| compound | space group | method | calculated bandgap energy [eV] | measured |
|---|---|---|---|---|
| MgMnTe$_2$ | P$\bar{4}$m2, no. 115 | HSE06 | 3.26 | - |
| Cu$_2$ZnGeTeS$_3$ | P1, no. 1 | HSE06 | 1.52 | - |
| NaYMnWO6 | P21 | r²SCAN | 1.85 | - |
| Ba$_2$VO$_4$ | P2$_1$/c, no. 14 | r²SCANh | 1.80 | - |
| chalcopyrite AGS | I$\bar{4}$2d, no. 122 | HSE06 | 2.29 | band gap = 2.73 eV |
| CaAg$_2$Ge$_2$ | I4/mmm, no. 139 | r²SCAN | 0.00 | - |
| PtVO$_4$ | I4$_1$md, no. 109 | r²SCAN+U | 0.86 | - |
| Sr2CaMoO6 | P21/c | HSE06 | 3.78 | band gap = 2.7 eV (powder, diffuse reflectance) |
| CdZnSi$_2$P$_4$ | I$\bar{4}$, no. 82 | HSE06 | 2.12 | - |
| CuAl2AsSe2 | I-4m2 | r²SCAN+rVV10 | 1.14 | - |
| LaMg$_2$Ni | Cmcm, no. 63 | r²SCAN+rVV10 | 0.00 | - |
| zinc carbodiimide (ZnCN$_2$) | I$\bar{4}$2d, no. 122 | r²SCAN | 3.86 | band gap = 4.32 eV (indirect gap) |
| BaCa2P2 | P-3m1 | HSE06 | 2.16 | - |
| Th3P4-type trizirconium tetranitride | - | HSE06 | 1.56 | band gap = 1.6 eV (cubic (c-Zr3N4)) |
| NaTlO$_2$ | R$\bar{3}$m, no. 166 | HSE06 | 1.84 | - |
| Bi$_2$SeS$_2$ | Pnma, no. 62 | rev-vdW-DF2 | 1.08 | - |
| zircon-type ZrSiO$_4$ | - | HSE06 | 6.45 | band gap = 6.5 eV (body-centred tetragonal, approximate) |
| 2H-tantalum(IV) selenide | - | HSE06 | 0.00 | band gap = 0 eV (2H, a metal, no gap) |
| high-temperature monoclinic bismuth orthophosphate | - | HSE06 | 5.29 | optical gap = 4.2 eV (from a Tauc plot for an indirect gap, at an unstated temperature, by diffuse reflectance, on a powder) |
| C | Fd-3m | r²SCAN+rVV10 | 4.34 | band gap = 5.33 eV (diamond) |
| SrAs$_2$S$_4$ | P1, no. 1 | r²SCAN | 1.64 | - |
| NiGaCrO4 | P4122 | r²SCAN+U | 3.26 | - |
| Ca$_3$La(CN$_2$)$_2$F$_5$ | Cm, no. 8 | DD-RSH-CAM with spin-orbit coupling | 7.14 | - |
| RbLiMgS$_2$ | I$\bar{4}$m2, no. 119 | HSE06 | 4.23 | - |
| BeAl2SiN4 | I-42m | HSE06 | 4.69 | - |
| Ti$_5$Sb | C2/m, no. 12 | r²SCAN | 0.00 | - |
| KBaP | P$\bar{6}$2m, no. 189 | r²SCAN | 1.02 | - |
| MgAl$_2$GeN$_4$ | I$\bar{4}$2m, no. 121 | HSE06 | 4.71 | - |
| Li$_3$RhH$_4$ | Cmcm, no. 63 | r²SCAN | 0.54 | - |
| CdIn4Sb4S | R3m | HSE06 | 0.24 | - |
| Cu2BeSnS4 | I-42m | r²SCAN | 0.33 | - |
| selenium monoiodide (Se$_2$I$_2$) | Aea2, no. 41 | HSE06 | 1.79 | - |